Simulation summary

monoclinic tungsten molybdenum silicide WMoSi4 (C2/m), biaxially strained by +1% in the (001) plane; PET-OMAD-S (machine-learned potential); volume: 13.5 Å^3/atom
hexagonal Pt-Ag compound PtAg (P6_3/mmc); GGA-PBEsol; volume: 15.6 Å^3/atom
rhombohedral nickel tin chloride NiSnCl6 (R3); DFT-LDA; volume: 21.9 Å^3/atom
monoclinic aluminum scandium oxide AlScO3 (C2/m), at 12 GPa; PET-OMAD-S (machine-learned potential); volume: 9.3 Å^3/atom; vs expt.: AlScO3 (Pnma) at ambient pressure: volume = 9.30 Å³/atom (293 K, diffraction)
B2 NiMn, at 16 GPa; PET-OMat-S (machine-learned potential); volume: 10.5 Å^3/atom; vs expt.: NiMn (Pm-3m) at ambient pressure: volume = 13.23 Å³/atom (diffraction)
rhombohedral chromium telluride Cr2Te3 (R-3); DFT-LDA; volume: 22.8 Å^3/atom; vs expt.: Cr2Te3 (P-31c): volume = 24.27 Å³/atom (diffraction)
LiAu2SbI6 (P4/m); SevenNet-l3i5+D3(BJ) (machine-learned potential) (remark: doubtful: it relaxed to a cell whose proportions differ from the given one's by over 8%); volume: 34.4 Å^3/atom
LaLuO3 (P21/m); GGA-PBEsol; volume: 14.0 Å^3/atom
monoclinic Cu-In compound Cu3In5 (Pm), biaxially strained by -1% in the (001) plane; PET-OMat-S (machine-learned potential); volume: 20.6 Å^3/atom
GeBiSbTe4 (I-4m2), at 2 GPa; PW91; volume: 32.5 Å^3/atom
rocksalt YbO; r²SCAN; volume: 13.6 Å^3/atom; vs expt.: volume = 14.35 Å³/atom (diffraction)
rhombohedral lead titanium oxide PbTiO3 (R3m), +1% uniaxial strain parallel to [0001]; GGA-PBEsol; volume: 12.4 Å^3/atom; vs expt.: unstrained PbTiO3 (P4mm): volume = 12.66 Å³/atom (90 K, diffraction)
Zr2In3Al3 (P-4m2); GGA-PBE; volume: 20.0 Å^3/atom
Si2CGe (P3m1); GGA-PBEsol; volume: 15.2 Å^3/atom
trigonal TiReS3Se (P3m1); PBE+D3(BJ); volume: 18.1 Å^3/atom
monoclinic copper indium telluride CuInTe2 (C2/m), biaxially strained by -1% in the (100) plane; PBE+D4; volume: 24.3 Å^3/atom; vs expt.: unstrained CuInTe2 (I-42d): volume = 29.33 Å³/atom (diffraction)
TiSiO4 (P2); MACE-MPA-0 (machine-learned potential); volume: 16.1 Å^3/atom
magnetite (Fe3O4) (Fd-3m), -1% uniaxial strain parallel to [001]; GGA-PBEsol; volume: 10.1 Å^3/atom; vs expt.: unstrained Fe3O4 (Fd-3m): volume = 10.53 Å³/atom (8 K, diffraction)
hexagonal hafnium tungsten nitride HfWN2 (P-6m2), biaxially strained by +4.5% in the (0001) plane; optB88-vdW; volume: 11.4 Å^3/atom
rhombohedral lanthanum yttrium chromium oxide LaYCr2O6 (R3), at 7.5 GPa; GGA-PBE; volume: 11.1 Å^3/atom
trigonal ScGeBi3Se7 (P3m1); r²SCAN+rVV10; volume: 26.9 Å^3/atom
Ca3Cu2O4Cl2 (I4/mmm), -1.2% uniaxial strain along [001]; GGA-PBE; volume: 14.9 Å^3/atom
monoclinic hafnium chloride HfCl4 (P2/c); DFT-LDA; volume: 24.1 Å^3/atom; vs expt.: volume = 27.35 Å³/atom (diffraction)
rhombohedral Mg3Pb5S7Se (R3m); PET-MAD-S 1.6 (machine-learned potential); volume: 23.5 Å^3/atom
trigonal InHfZr3AlN2 (P3m1); SevenNet-0 (machine-learned potential); volume: 17.0 Å^3/atom
orthorhombic GeSnSbCl (Amm2); PET-OMAD-S (machine-learned potential); volume: 24.1 Å^3/atom
hexagonal Ge2SiC (P-6m2), at 2 GPa; GFN1-xTB (tight binding); volume: 17.0 Å^3/atom
LaIn2BO6 (R32); MACE-MPA-0 (machine-learned potential); volume: 13.1 Å^3/atom
hexagonal TaNbCN (P-6m2), biaxially strained by +2% in the (0001) plane; GGA-PBEsol; volume: 11.3 Å^3/atom
trigonal In3Ga2BN6 (P3m1); PET-OMAD-S (machine-learned potential); volume: 12.5 Å^3/atom
CsRb3Se6 (Cm); GGA-PBEsol; volume: 33.1 Å^3/atom
B2 WMo (Pm-3m); RPBE; volume: 16.2 Å^3/atom